First-principles data

[HSE06 hybrid DFT] Hg2Mg2Se3Te [P3m1, trigonal], (0001)-plane biaxial strain: -1%: volume = 29.2 A^3/atom
[GGA-PBEsol] LiNbO3-type zinc metagermanate, -1% uniaxial deformation along [11-20]: E_strain = 0.916 meV/atom, uniaxial stress (tension positive) = -3.066 GPa
[GGA-PBEsol] GaAlBiSb (gallium aluminum bismuth antimonide) [Cc, monoclinic], under +3% shear between [001] and [010]: frequency of the lowest Γ-point optical mode (negative values denote imaginary frequencies) = 40.89 cm-1
[PET-OMAD-S (machine-learned potential)] MgPt6Ag intermetallic [Fm-3m, cubic]: volume = 15.1 A^3/atom
[HSE06 hybrid DFT] MgTaCo2 intermetallic [P4/mmm, tetragonal], (001)-plane biaxial strain: +1.6%: near-Fermi-level density of states (DOS, window half-width ≈ 0.2 eV) = 0.364 states/eV per atom, spin polarization near the Fermi level = -18.40 %, largest local spin magnetic moment μ_spin = 1.629 Bohr magnetons
[MS0] Rb2ThPbS4 [P2/m]: volume = 30.4 A^3/atom
[GGA-PBEsol] NbAg3 intermetallic [P4/nmm, tetragonal]: formation energy from the elements = 0.15 eV atom⁻¹
[SevenNet-l3i5 (machine-learned potential)] KSrRhF6 (potassium strontium rhodium fluoride) [P312, trigonal]: volume = 17.2 A^3/atom
[DFT-LDA] pyrite-type platinum diphosphide: volume = 15.2 A^3/atom; vs experiment: volume 15.40 Å³/atom (diffraction)
[DFT-LDA] HfTiTe4 (hafnium titanium telluride) [P2/m, monoclinic], under 6 GPa pressure: near-Fermi-level density of states (DOS, window half-width ≈ 0.2 eV) = 0.386 states/eV per atom
[GAM] AgRb3Cs2O2Te [Pmm2, orthorhombic] (remark: doubtful): orientationally averaged effective hole mass (harmonic average) = 1.992 m0
[r²SCAN+rVV10+SOC] 3R-molybdenum(IV) telluride [R3m, rhombohedral]: formation energy from the elements = -0.29 eV atom⁻¹; vs experiment: MoTe2 (P21/m): formation enthalpy -84 kJ/mol (powder, 298.15 K, quoted from O'Hare and Hope)
[r2SCAN meta-GGA] TaNbTi2C3 (tantalum niobium titanium carbide) [R3m, rhombohedral], constrained to the TaNbW2C3 lattice: near-Fermi-level density of states (DOS, window half-width ≈ 0.2 eV) = 0.470 states/eV per atom
[SG4] Ga3InAs2SbP [Pm, monoclinic]: polycrystalline longitudinal elastic wave velocity v_l = 4.509 km s⁻¹, v_t (polycrystal) = 2.515 km s⁻¹, Debye temperature from elastic constants = 286.2 K
[PBEsol+D3(BJ)] Cs2InAs (cesium indium arsenide) [Amm2, orthorhombic]: formation energy from the elements = -0.34 eV atom⁻¹
[PET-OMat-S (machine-learned potential)] VFeRhPt intermetallic [Pmmm, orthorhombic]: formation energy from the elements = -0.38 eV atom⁻¹
[HSE06 hybrid DFT] Ca2Pd3Ga intermetallic [R-3m, rhombohedral]: volume = 19.0 A^3/atom
[r2SCAN meta-GGA] KPt2Se3 (potassium platinum selenide) [R-3m, rhombohedral] (remark: without LO-TO splitting): highest phonon wavenumber at q = 0 (without LO–TO splitting) = 225 cm-1
[MACE-MPA-0 (machine-learned potential)] SrMg5Te6 (strontium magnesium telluride) [C2/m, monoclinic] (remark: without LO-TO splitting): highest phonon wavenumber at q = 0 (without LO–TO splitting) = 236 cm-1
[DFT-LDA] W3Se2Te4 [P3m1, trigonal]: volume = 23.5 A^3/atom
[GGA-PBEsol] RbOsF6 (rubidium osmium fluoride) [R-3m, rhombohedral]: volume = 16.9 A^3/atom
[DFT-LDA] Pb2NiN2 (lead nickel nitride) [Fmmm, orthorhombic]: near-Fermi-level density of states (DOS, window half-width ≈ 0.4 eV) = 0.731 states/eV per atom, largest local spin magnetic moment μ_spin = 0.000 Bohr magnetons
[rVV10] SrPbO2 (strontium lead oxide) [Pmc21, orthorhombic]: orientationally averaged effective hole mass (harmonic average) = 0.305 m0, Γ-point frequency of the computational cell's topmost phonon branch = 290.1 cm-1
[HSE06 hybrid DFT] InB3Sb2As2 [Amm2, orthorhombic], -4.5% (001) biaxial strain, out-of-plane dimension fixed: near-Fermi-level density of states (DOS, window half-width ≈ 0.2 eV) = 0.150 states/eV per atom, E_strain = 55.30 meV/atom, average in-plane normal stress (+ tensile, − compressive) = -11.33 GPa